DFT results

compound	space group	system	experimental value	method	remark	result
ScPdIn2	-	(001) film, about 11 Å thick (on the ordered crystal's own axes), with Al for the outermost In	-	BEEF-vdW	-	computed band gap 0.00 eV
Al2In2N3P (11-20) surface	P3m1	5.1 Å thin film	-	DFT-PBEsol	-	surface energy γ 0.84 J/m²
AlB2-type hafnium diboride	-	Hf-site Nb, site fraction 1/8	-	rev-vdW-DF2	-	electronic DOS in a window of about ±0.4 eV centered on the Fermi energy 0.143 states/eV per atom
Zr3O	R-3c	-	-	DFT-PBEsol	-	electronic DOS in a window of about ±0.2 eV centered on the Fermi energy 0.441 states/eV per atom
NiCaBa3	R-3m	Ni-site Co, site fraction 1/7	-	DFT-r2SCAN	-	substitution energy E_sub 1.27 eV
MgNiO3	R-3	(0001) surface, 18.0 Å film	-	DFT-r2SCAN	-	EA 6.54 eV
Al2In2AsSb3 (11-20) surface	P3m1	4.4 Å thin film	-	DFT-r2SCAN	-	average nearest-neighbor distance 2.588 Å; slab thickness between the outermost nuclei 3.070 Å; shortest interatomic distance d_min 2.408 Å
Mo3Ta2	I4/mmm	neutral Mo vacancy (8-fold site), 25-site supercell	-	DFT-PBEsol	-	electronic DOS in a window of about ±0.4 eV centered on the Fermi energy 0.593 states/eV per atom
Ni4IrCa2Sb3	C222	Ni-site Fe (site 3 of 3), site fraction 1/12	-	r2SCAN+rVV10	-	substitution energy E_sub 0.30 eV
Cu2STe (110) surface	I-42d	5.8 Å thin film	-	PET-OMAD-S (machine-learned potential)	-	surface energy γ 0.41 J/m²
TiMg (101) surface	P4/nmm	10.9 Å thin film	-	DFT-r2SCAN	-	electronic DOS in a window of about ±0.2 eV centered on the Fermi energy 0.678 states/eV per atom
VRuO3	P-1	-	-	DFT-r2SCAN	-	unit-cell edge length a 4.994 Å; lattice constant b 5.028 Å; cell parameter along the c axis 5.343 Å; density 6.553 g cm⁻³; average nearest-neighbor distance 1.973 Å; shortest interatomic distance d_min 1.949 Å
AgPd4Ca5 (101) surface	P4/mmm	13.7 Å thin film	-	DFT-r2SCAN	-	computed band gap 0.00 eV
TiWSi2 (100) surface	Pmn2_1	4.0 Å thin film	-	DFT-r2SCAN	-	surface energy γ 2.00 J/m²
Pt2Au	I4/mmm	(110) surface, 5.9 Å film	-	DFT-r2SCAN	-	average nearest-neighbor distance 2.760 Å; slab thickness between the outermost nuclei 4.305 Å; shortest interatomic distance d_min 2.721 Å
Cs2BrClF2	I4mm	neutral Br vacancy, 30-atom cell, from the pure elements	-	SevenNet-0 (machine-learned potential)	-	E_f 0.80 eV
NiLi2O3	C2/m	-	a = 4.91, b = 8.464, c = 4.978 Å (powder, joint synchrotron X-ray and neutron Rietveld refinement, on the paper's own axes)	DFT-PBEsol	-	unit-cell edge length a 4.846 Å; lattice constant b 8.382 Å; cell parameter along the c axis 4.935 Å; density 4.234 g cm⁻³; average nearest-neighbor distance 1.913 Å; angle between the a and c axes of the conventional cell 109.3 deg
Ca3MnN3	Cmcm	neutral Mn vacancy, 56-atom cell, from the pure elements	-	DFT-r2SCAN	-	E_f 5.22 eV
AlFe6Ge	P-6m2	Fe-site Mn (site 1 of 2), site fraction 1/18	-	HISS	-	electronic DOS in a window of about ±0.4 eV centered on the Fermi energy 0.291 states/eV per atom; spin polarization near E_F -19.57 %; total magnetic moment per cell 51.49 μB; largest local magnetic moment (spin contribution) 3.880 μB
Ga4NbVP2O16	I-4	-	-	DFT-PBEsol	-	V/N 17.6 A^3/atom
Au2Ag	Pnma	neutral Au-on-Ag antisite, 24-atom cell	-	DFT-PBEsol	-	electronic DOS in a window of about ±0.4 eV centered on the Fermi energy 0.264 states/eV per atom
GaLa5Te8	I-4	neutral Te vacancy (site 1 of 2), 28-atom simulation cell, with respect to the elemental phases	-	DFT-PBEsol	-	E_f 2.98 eV
Mg2SeI2	-	Se-site Sb in a sheet, site fraction 1/7	-	WC	-	total magnetic moment per cell 1 μB; largest local magnetic moment (spin contribution) 0.515 μB
Hf7C2N5	I4/mmm	-	-	r2SCAN-L	-	electronic DOS in a window of about ±0.4 eV centered on the Fermi energy 0.246 states/eV per atom
Zn3YMg3 (0001) surface	P6_3/m	11.4 Å thin film	-	DFT (LDA)	doubtful: it includes the strain energy of another functional's geometry	surface energy γ 1.12 J/m²
VSb3Rh12	Im-3m	-	-	OFR2	-	electronic DOS in a window of about ±0.4 eV centered on the Fermi energy 0.677 states/eV per atom
double perovskite NiMnSc2O6 (010) surface	-	8.0 Å thin film	-	DFT-PBEsol	not the ground state	EA 5.02 eV
LaNiCuSi2	I-4m2	(100) surface, 8.2 Å film	-	DFT-HSE06	-	electron work function 3.89 eV
Sc4PS4	I4/m	(110) surface, 5.8 Å film	-	DFT-r2SCAN	-	average nearest-neighbor distance 2.478 Å; slab thickness between the outermost nuclei 5.395 Å; shortest interatomic distance d_min 2.436 Å
Au3La3Sb4	I-43d	-	-	DFT-r2SCAN	-	unit-cell edge length a 10.21 Å
CoAsTe	P2_13	-	-	DFT-PBEsol	-	wavenumber of the lowest-lying optical phonon at the Brillouin zone centre (negative if imaginary) 109.5 1/cm
Fe4Mn3 (100) surface	C2/m	8.0 Å thin film	-	HISS	-	electronic DOS in a window of about ±0.2 eV centered on the Fermi energy 0.285 states/eV per atom; spin polarization near E_F -34.78 %; largest local magnetic moment (spin contribution) 3.995 μB